formula; symmetry; system; method; remark; result; measured
fluorite-type SnO2; -; -; PBEsol; -; energy of formation -1.5 eV/atom; SnO2 (tetragonal, P42/mnm): formation enthalpy = -580.7 kJ/mol (298 K)
L10 FePd; -; ferromagnetically ordered; PBEsol; -; "lattice constant a 2.665 Å; lattice constant c 3.709 Å; density 10.22 g/cm³; mean distance to the nearest neighbour 2.644 Å"; FePd (L1_0, P4/mmm): a = 2.73, c = 3.73 Å (small primitive tetragonal cell)
ReGe2; C2/m; -; PET-MAD-S 1.6 (machine-learned potential); -; "shear modulus (Hill average) 83.92 GPa; Young's modulus (Hill average) 208.9 GPa; Poisson's ratio (Hill average) 0.245; longitudinal speed of sound in a polycrystal 4.683 km/s; transverse speed of sound in a polycrystal 2.723 km/s; elastic Debye temperature 355.4 K"; -
Mn2OTe; R-3m; -; PBE; -; "mean Fermi velocity 2.521 10⁵ m/s; largest spin moment on one atom 3.699 μB"; -
Mo2S2SeTe; P3m1; -1.2% biaxial strain in the (0001) plane; PBE+D3(BJ); -; volume 19 Å³/atom; -
NaYGe2O6; P4/mmm; -; PBEsol; -; hole mass (harmonic mean over directions) 1.797 m_e; -
HfS2; -; 2D sheet; PW91; -; electron affinity 5.2 eV; -
SnPbSSe; Pm; -; rev-vdW-DF2; -; "density 6.728 g/cm³; mean distance to the nearest neighbour 2.749 Å; lattice constant a 4.367 Å; lattice constant b 4.212 Å; lattice constant c 11.72 Å; β of the conventional cell 90.25 °"; -
Ge5Si; Imm2; +0.75% biaxial strain in the (001) plane; Tersoff (force field); -; volume 22 Å³/atom; -
TaNbW2As8; Cm; -1% (100) biaxial strain; r2SCAN; -; "longest distance from As to its first shell of neighbours 2.996 Å; strain normal to the (100) plane 0.675 %"; -
TaNb5N6; Cm; +1.5% (001) biaxial strain; PBE; -; volume 11 Å³/atom; -
cuprite Cu2O; -; -; GW (G0W0@PBE); -; calculated band gap 1.1 eV; band gap = 2.1 eV (298 K)
La3Si2; P4/mbm; at 4 GPa; LDA; -; "lattice constant a 7.642 Å; lattice constant c 4.241 Å; density 6.342 g/cm³; mean distance to the nearest neighbour 2.806 Å; shortest distance from La to its first shell of neighbours 3.096 Å; longest distance from La to its first shell of neighbours 3.127 Å"; La3Si2 (P4/mbm) at ambient pressure: a = 7.87, c = 4.5 Å, density = 5.633 g/cm³ (X-ray)
Ti2O3; R-3c; -; r2SCAN; -; lowest optical phonon at the zone centre (negative if imaginary) 215.3 cm⁻¹; -
Hf2ZrTiSe8; P-42m; -; PBE; doubtful: the gap is so narrow that the bands may be inverted; mean electron mass 0.11 m_e; -
Sr2HfTiO6; P4/mmm; +3% biaxial strain in the (001) plane; PBEsol; -; "energy relative to the unstrained cell 25.92 meV/atom; mean in-plane stress, positive in tension 10.34 GPa"; -
CdHg2S3; P3m1; -; PBE; -; "density 6.317 g/cm³; mean distance to the nearest neighbour 2.586 Å; lattice constant a 4.230 Å; lattice constant c 10.34 Å; mean distance from the S site to its 4 nearest neighbours 2.589 Å"; -
h-BN; P6_3/mmc; +1.6% strain along [1-100], no Poisson relaxation; GW (G0W0@PBE); -; calculated band gap 5.0 eV; unstrained BN (hexagonal, P63/mmc): band gap = 5.9 eV (direct)
ordered GaAs0.8Sb0.2; R3m; +1.2% [0001] uniaxial strain; PBEsol; -; "energy relative to the unstrained cell 1.207 meV/atom; uniaxial stress, positive in tension 1.440 GPa"; -
Y2ScAlO6; P-6m2; at 6 GPa; HSE06; -; calculated smallest direct gap 4.950 eV; -
Ba3Ti2SnO9; Cmmm; -3% (001) biaxial strain; rigid-ion Morse (force field); -; "energy relative to the unstrained cell 20.29 meV/atom; mean in-plane stress, positive in tension -8.652 GPa"; -
cubic BaTiO3; Pm-3m; -; PBE; -; calculated band gap 1.9 eV; band gap = 3.41 eV (thermal gap from high-temperature equilibrium conductivity (above 600 C), conductivity minimum vs PO2)
Mn2Ir3Pt3B2; P4mm; -; PBE; -; net moment 1.0 μB/atom; -
mawbyite (H2PbFe2As2O10); -; -; revPBE; -; net moment 0.6 μB/atom; -
rocksalt KF; -; at a pressure of 8 GPa; B3LYP; -; calculated smallest direct gap 9.445 eV; KF (Fm-3m) at ambient pressure: band gap = 10.8 eV
GeTe; P6_3/mmc; -; r²SCAN+rVV10; -; energy of formation 0.0 eV/atom; GeTe (R3m): formation enthalpy = -7.8 kcal/mol (298 K)
SnGeSb4Te8; C2/m; -1.6% biaxial strain in the (100) plane; PBE; -; "longest distance from Te to its first shell of neighbours 3.355 Å; strain normal to the (100) plane 1.701 %"; -
CdSiO3; C2/m; -; PBE; doubtful; hole mass (harmonic mean over directions) 1.387 m_e; -
IrSnO4; Cmmm; +2% (100) biaxial strain; PBE; -; volume 12 Å³/atom; -
ScInN2; R-3m; +3% uniaxial strain along [0001]; GW (G0W0@PBE); -; calculated smallest direct gap 2.694 eV; -
In2GaAlS6; R3; -; PET-OMAD-S+D3(BJ) (machine-learned potential); -; volume 19 Å³/atom; -
InGaSeTe; R3m; -1.2% (0001) biaxial strain; PBE+D3(BJ); -; calculated smallest direct gap 0.582 eV; -